Calculated properties

Formula, Symmetry, System, Method, Remark, Result, expt.
Sr₂NbTiO₆, P4/mmm, -, DFT-r2SCAN, -, DOS within ~0.2 eV of E_F 0.197 states/eV per atom, -
MnP-type NiSi, Pnma, -1.2% uniaxial strain along [001], CHGNet 0.3.0 (machine-learned potential), -, E(ε) − E(0) 0.240 meV/atom; stress along the uniaxial loading direction (positive for tension) -0.489 GPa, -
PbCa₃O₄, C2/m, -, revTPSS, -, effective mass of electrons 1.46 m_0, -
TiCrC2, R-3m, +1.5% biaxial strain in the (11-20) plane, AM05, -, calculated energy gap 0.00 eV, -
La₂FeAlO₆, R3̄, "under biaxial strain of +3% in the (0001) plane, other dimensions fixed", DFT-PBEsol, doubtful, magnetic moment 0.25 μB per atom, -
NbIn7, Im-3m, -, LDA (VWN), -, DOS within ~0.2 eV of E_F 0.861 states/eV per atom, -
SmTe, P6₃/mmc, starting prototype: wurtzite, DFT (LDA), -, average volume per atom 38.9 Å³ per atom, -
Zn₃GaAlO₆, R3m, -1.5% axial strain in the [0001] direction, DFT-PBEsol, -, direction-averaged hole mass m_h (harmonic mean) 1.061 m_0; E(ε) − E(0) 1.914 meV/atom; stress along the uniaxial loading direction (positive for tension) -3.563 GPa, -
CsAgO, I4/mmm, -, DFT-r2SCAN, -, average volume per atom 27.2 Å³ per atom, volume = 26.96 Å³/atom (diffraction)
Ag₃Zn₃Pb₂, Pmm2, -, PET-OMat-S (machine-learned potential), without LO-TO splitting, highest Γ-point phonon frequency 161 cm⁻¹, -
WMo2S6, P3m1, -2% uniaxial strain along [11-20], DFT-PBEsol, doubtful, effective mass of electrons 0.57 m_0, -
Ge2PBr, -, "sheet, +1.2% biaxial strain in its plane", DFT (LDA), -, CBM depth below vacuum 4.88 eV, -
SrAs₂O₆, P3̄1m, -, DFT-PBEsol, -, effective mass of electrons 0.45 m_0, -
HfZrO4, P-4m2, +0.8% uniaxial strain along [110], DFT-PBEsol, -, length of lattice vector a 3.580 angstrom; length of lattice vector c 5.148 angstrom; density ρ 8.399 g/cm³; mean NN distance 2.070 angstrom; shortest bond length from Zr to its first coordination sphere 2.075 angstrom; longest Zr bond length in the first coordination shell 2.075 angstrom, -
Hf₄ZrN₅, I4/m, (001) in-plane biaxial strain of +1.6%, PET-OMAD-S (machine-learned potential), -, E(ε) − E(0) 11.15 meV/atom; mean in-plane normal stress in the tension-positive convention 9.296 GPa, -
Ge₅HfN₈, Pm, -, DFT-PBE, doubtful, formation enthalpy -0.18 eV/atom, -